Simulation summary

According to r2SCAN+SOC, In2LuAlSe5S [P1, No. 1] has a volume of 24 Å³/atom.
According to PET-OMAD-S (machine-learned potential), InGaP2 [P3m1, No. 156] has a volume of 23 Å³/atom.
At the LDA level, InCu2Sb [Pmmm, No. 47] shows a volume of 18 Å³/atom.
According to r2SCAN, CdMg2O3 [P3m1] has a volume of 13 Å³/atom.
At the HSE06 level, BaIrSiO6 [P312, No. 149] (+1% uniaxial strain along [11-20]) shows a volume of 14 Å³/atom.
At the HSE06 level, TiCu2Ge [P4/mmm, No. 123] shows a volume of 14 Å³/atom.
According to PET-OMAD-S (machine-learned potential), Ga3Al5As4Sb4 [R3m, No. 160] has a volume of 26 Å³/atom.
According to HSE06, ZrTiAs [I4/mmm] has a volume of 17 Å³/atom.
At the PET-MAD-S 1.6 (machine-learned potential) level, Ga4InAl2N7 [R3m] shows a volume of 9 Å³/atom.
According to PBEsol, ZrGa2Ge [P4/mmm, No. 123] has a volume of 17 Å³/atom.
As measured, SrAl2O4 (P21) has a volume of 13.71 Å³/atom (diffraction). According to PBEsol, strontium aluminate [Fd-3m, No. 227] has a volume of 12 Å³/atom.
At the LDA level, InAg2Sb [Pmmm] (remark: doubtful: it relaxed to a cell whose proportions differ from the given one's by over 8%) shows a volume of 21 Å³/atom.
When unstrained SrAuSb (P63/mmc) is measured, the volume is 27.40 Å³/atom (diffraction). According to HSE06, SrAuSb [P-6m2, No. 187] (+1.6% uniaxial strain along [11-20]) has a volume of 29 Å³/atom.
At the PBEsol level, HfCo2Ag [P4/mmm, No. 123] shows a volume of 14 Å³/atom.
At the HISS level, Sc4P3N [Pm-3m] shows a volume of 17 Å³/atom.
At the r2SCAN level, monoclinic copper germanium sulfide (+0.5% biaxial strain in the (010) plane) shows a volume of 18 Å³/atom.
At the LDA level, PbMgSnSe3 [Imm2, No. 44] shows a volume of 25 Å³/atom.
According to PBEsol, Y2Si [Cmcm, No. 63] has a volume of 25 Å³/atom.
According to rVV10, KSrSb [P4/nmm, No. 129] has a volume of 44 Å³/atom.
At the AM05 level, RbNa2TaSe4 [I-42m, No. 121] shows a volume of 32 Å³/atom.
According to r2SCAN+SOC, Lu2In [P6_3/mmc, No. 194] has a volume of 26 Å³/atom.
According to HSE06, LaScPt2Zn [I-4m2, No. 119] has a volume of 21 Å³/atom.
At the PET-OMAD-S+D3(BJ) (machine-learned potential) level, HfTiSnO6 [P312, No. 149] (at 4.5 GPa) shows a volume of 11 Å³/atom.
At the PET-OMat-S (machine-learned potential) level, Hf2ZnN [P6_3/mmc, No. 194] (at 3 GPa) shows a volume of 15 Å³/atom.
At the HSE06 level, Cu2GaBSe4 [I-4] shows a volume of 19 Å³/atom.
According to LDA, In4GaP4As [I-4m2, No. 119] (at 0.5 GPa) has a volume of 24 Å³/atom.
At the PBEsol level, Mg2ZrS2O2 [Cm, No. 8] shows a volume of 17 Å³/atom.
According to vdW-DF3-opt1, LaPd2Au [P4/mmm, No. 123] has a volume of 19 Å³/atom.
At the LDA level, K2NaP [F-43m, No. 216] shows a volume of 25 Å³/atom.
At the PBEsol level, NbRu3 [Pmm2, No. 25] shows a volume of 14 Å³/atom.
At the PBEsol level, RbAgH2Cl4 [I222, No. 23] shows a volume of 23 Å³/atom.
According to PET-OMAD-S (machine-learned potential), NbW3CN3 [P-6m2, No. 187] has a volume of 10 Å³/atom.